How well do first-principles methods describe CsSb2S4 (P-1)?

Band gap. Calculations give 1.64 eV with DFT (r2SCAN), 1.91 eV with HSE06 with spin-orbit coupling, 1.75 eV with HSE06+D3, 2.22 eV with HSE06@PBE, 1.65 eV with rSCAN, 1.46 eV with DFT-PBE, 2.29 eV with TASK, 1.29 eV with DFT (LDA), 2.13 eV with GW (G₀W₀@r²SCAN), 2.18 eV with DD-r²SCANH with spin-orbit coupling, 1.43 eV with r²SCAN+rVV10, 1.92 eV with hybrid DFT (HSE06) and 2.12 eV with G0W0 with spin-orbit coupling. Measurements give 2.05 eV (optical gap, at an unstated temperature).